First-principles data

In4CdMgO8 (space group R3m), neutral magnesium-on-indium antisite (6-fold site), 28-atom cell
functional: r2SCAN meta-GGA
total magnetization of the cell: 1 Bohr magnetons
largest single-site spin moment (m_max): 0.241 Bohr magnetons

A15 AuV3 (space group Pm-3n), lutetium dopant on a gold site, 1 in 8
functional: PET-OMAD-S (machine-learned potential)
substitutional energy: 2.5 eV

Hf4Se5Te3 (space group Pm), 2D sheet, 1 layer
functional: TM
remark: doubtful: it includes the strain energy of another functional's geometry
E_f: -1.1 eV atom⁻¹

Ag3Te (space group P63/mmc)
functional: r²SCAN+SOC
E_f: 0.0 eV atom⁻¹

TaKO3 (space group C2/c), (110) facet, 7.8 Å film
functional: r2SCAN meta-GGA
electron affinity χ: 1.5 eV

CdCu2SiSe4 (space group Aem2)
functional: PET-MAD-S 1.6 (machine-learned potential)
cell volume per atom: 23 Å³/atom

zinc-blende SiSn, antimony dopant on a tin site, 1 in 16
functional: SevenNet-0+D3(BJ) (machine-learned potential)
substitutional energy: 0.2 eV

C14 Os2Y, calcium dopant on an yttrium site, 25% Ca
functional: DFT (PBEsol)
electronic DOS in a window of about ±0.4 eV centered on the Fermi energy: 0.940 states/eV per atom

CrPS4 (space group C2/m), germanium dopant on a phosphorus site, 1 in 6
functional: rVV10
theoretical largest eigenvalue gap in the neighborhood of the Fermi level: 0.445 eV
theoretical E_gap (HOMO-LUMO): 0.066 eV
experiment: undoped CrPS4 (C2/m): optical gap = 1.4 eV (optical absorption edge)

AlInSc2N4 (space group P4mm), (110) facet, 11.1 Å film
functional: HSE06 hybrid DFT
theoretical minimum direct band gap: 1.985 eV

GaCu2Mn (space group Fm-3m), (110) facet, 8.3 Å film
functional: DFT (PBEsol)
remark: doubtful
spin polarisation near the Fermi level: -20.74 %

ZrB12 (space group Fm-3m), (001) facet, 11.0 Å film
functional: DFT (PBEsol)
work function: 5.3 eV

Co4GaAl3 (space group Pmmm), Fe substituting for Al (site 2 of 2), 1 in 12
functional: PET-OMat-S (machine-learned potential)
substitutional energy: 1.2 eV

Au2PrSi2 (space group I4/mmm)
functional: r2SCAN meta-GGA
electronic DOS in a window of about ±0.2 eV centered on the Fermi energy: 0.503 states/eV per atom
spin polarisation near the Fermi level: 46.87 %
largest single-site spin moment (m_max): 1.998 Bohr magnetons

Al3PdCa2 (space group P63/mmc), sodium dopant on a calcium site, 1 in 12
functional: DFT (PBEsol)
electronic DOS in a window of about ±0.4 eV centered on the Fermi energy: 0.427 states/eV per atom

Pd2IrCo3Y8 (space group Pm)
functional: PET-OMat-S (machine-learned potential)
Voigt–Reuss–Hill shear modulus: 27.72 GPa
Young's modulus E in the Hill approximation: 74.05 GPa
maximum zone-centre vibrational frequency of the computational cell: 197.1 cm⁻¹
ΔH_mix relative to Y4Ir2Pd (R-3m) and Y4Co2Pd (R-3m): 0.417 meV atom⁻¹
ν (Hill average): 0.336
longitudinal sound velocity v_l (polycrystalline): 4.035 km s⁻¹

BiInPt5 (space group P4/mmm), neutral missing indium atom, 28-atom cell
functional: r2SCAN meta-GGA
average outward breathing displacement of the defect's nearest neighbours: -0.084 angstrom
largest displacement magnitude among host-lattice atoms: 0.097 angstrom

Ni5LiCs4S8 (space group Cm), far pair
functional: r²SCAN+rVV10
remark: doubtful
total magnetization of the cell: 1.974 Bohr magnetons

Ba3W2O9 (space group R-3c)
functional: HSE06 hybrid DFT
cell parameter a: 10.16 angstrom
c-axis length: 14.08 angstrom
density: 7.310 g cm⁻³
mean nearest-neighbor separation: 2.081 angstrom
average distance d_avg from W to the 3 nearest atoms: 1.809 angstrom
experiment: a = 10.14, c = 13.973 Å (Cs3Tl2Cl9 type, neutron powder diffraction)

TiZr2HfN4 (space group C2/m), (010) facet, 4.7 Å film
functional: HSE06 hybrid DFT
electronic DOS in a window of about ±0.2 eV centered on the Fermi energy: 0.436 states/eV per atom

VCo (space group Pm-3m), (110) facet, 6.1 Å film
functional: optB88-vdW
magnetic moment per atom: 0.4 Bohr magnetons per atom

Mo3Nb2Ta (space group P4/mmm), (110) facet, 4.5 Å film
functional: HSE06 hybrid DFT
theoretical bandgap: 0.0 eV

Sc2IrAl (space group P4/mmm), (110) surface, 7.0 Å film
functional: r2SCAN meta-GGA
mean nearest-neighbor separation: 2.778 angstrom
film thickness t from the outermost nuclear positions: 4.782 angstrom
min. internuclear distance: 2.645 angstrom

NiY6Ge2 (space group P-62m)
functional: r2SCAN meta-GGA
electronic DOS in a window of about ±0.4 eV centered on the Fermi energy: 1.183 states/eV per atom
Voigt–Reuss–Hill shear modulus: 24.87 GPa
Young's modulus E in the Hill approximation: 66.02 GPa
single-crystal elastic constant C11: 92.19 GPa
single-crystal elastic constant C12: 62.68 GPa
single-crystal elastic constant C13: 46.57 GPa

ScSr2O3F (space group P4/nmm), (100) facet, 10.1 Å film
functional: r2SCAN meta-GGA
electron affinity χ: 1.0 eV

L12 Pd3Fe (space group Pm-3m), silver dopant on a palladium site, 1 in 24
functional: PBEsol+DMFT
maximum dynamically screened moment of a d shell in the paramagnetic state: 2.986 Bohr magnetons
maximum equal-time d-shell moment: 3.095 Bohr magnetons

Mn3Co4Al (space group I4/mmm), neutral Mn-on-Co antisite, 32-atom cell, from the pure elements
functional: r2SCAN meta-GGA
E_f: 1.0 eV

PbAgSeF (space group P4/nmm), neutral missing selenium atom, 32-atom cell, from the pure elements
functional: r2SCAN meta-GGA
E_f: 2.1 eV

Ga2Fe4Mn2C (space group P4/mmm), lead dopant on a gallium site, 25% Pb
functional: N12
electronic DOS in a window of about ±0.4 eV centered on the Fermi energy: 0.889 states/eV per atom
spin polarisation near the Fermi level: -39.54 %
total magnetization of the cell: 24.16 Bohr magnetons
largest single-site spin moment (m_max): 2.199 Bohr magnetons

Tl2HSBr (space group P21/m), (100) facet, 18.0 Å film
functional: r2SCAN meta-GGA
theoretical bandgap: 2.2 eV

SnAg5 (space group Cmmm), (010) facet, 6.0 Å film
functional: vdW-DF2
remark: doubtful
work function: 4.8 eV

Hg4CdSe3Te2 (space group Imm2), (100) facet, 8.9 Å film
functional: PET-OMat-S (machine-learned potential)
surface energy: 0.1 J/m2